With HSE, we obtain for NiGeO3 (R-3, no. 148) a computed band gap of 4.8 eV.

With HSE, we obtain for HgCrTeO6 (C2/c) a computed band gap of 2.6 eV.

Calculations on Bi24NbSb7Te48 (P1, no. 1) with r2SCAN+rVV10 yield a computed band gap of 0.4 eV.

When SnNb2O6 (C2/c) is measured, the optical gap is 2.3 eV (powder, diffuse reflectance). With HSE, we obtain for SnNb2O6 (C2/c) a computed band gap of 2.7 eV.

Calculations on Y16CoW7O48 (P1, no. 1) with HSE yield a computed band gap of 1.8 eV.

With HSE, we obtain for Na2HfSi2O7 (P-1) a computed band gap of 6.6 eV.

Calculations on URh2Sn (Pnma, no. 62) with r²SCAN yield a computed band gap of 0.0 eV.

Calculations on MgTaRh2 (P4/mmm, no. 123) with r²SCAN yield a computed band gap of 0.0 eV.

With r2SCANh, we obtain for Rb16Li8TlAl7H48 (C2/m, no. 12) a computed band gap of 2.9 eV.

Calculations on beryllium diphosphide (C2/c, no. 15) with r²SCAN yield a computed band gap of 1.1 eV.

Experiment gives Ca2SnO4 (Pbam) a band gap of 5.05 eV. With QSGW, we obtain for Ca2SnO4 (Pbam) a computed band gap of 6.5 eV.

Calculations on CdIn2F4 (I4/mmm, no. 139) with HSE yield a computed band gap of 1.2 eV.

Experimentally, BaSrTi2O6 (alloy, Pm-3m) has a band gap of 3.46 eV (film, optical absorption edge). Calculations on BST50 (I4mm, no. 107) with an optimally tuned hybrid with spin-orbit coupling yield a computed band gap of 3.6 eV.

With DD-r2SCANH with spin-orbit coupling, we obtain for Sr6ScAl(BO3)6 (R-3, no. 148) a computed band gap of 8.9 eV.

Calculations on HgSnSe (Cmme, no. 67) with HSE yield a computed band gap of 0.0 eV.

Calculations on NaCa23Sn4O32 (Cmmm, no. 65) with r2SCANh yield a computed band gap of 0.0 eV.

With HSE, we obtain for Ba24Bi15VO64 (R3m, no. 160) a computed band gap of 3.0 eV.

With HSE, we obtain for CaCu3S3 (R-3) a computed band gap of 0.0 eV.

Calculations on Au3Al2 (Pnma, no. 62) with r²SCAN yield a computed band gap of 0.0 eV.

Calculations on yttrium(III) selenide (Fddd, no. 70) with HSE yield a computed band gap of 2.2 eV.

Calculations on sodium gallate (Pbca, no. 61) with HSE yield a computed band gap of 4.6 eV.

Experimentally, CdTiO3 (R-3) has a band gap of 4.0 eV (film, 151.04 nm, UV-Vis transmission). Calculations on ilmenite-type cadmium titanate with DD-r2SCANH with spin-orbit coupling yield a computed band gap of 5.2 eV.

With HSE, we obtain for orthorhombic Y2TiO5 (Pnma) a computed band gap of 5.2 eV.

Calculations on LaNi2Ga3 (P6/mmm, no. 191) with r²SCAN yield a computed band gap of 0.0 eV.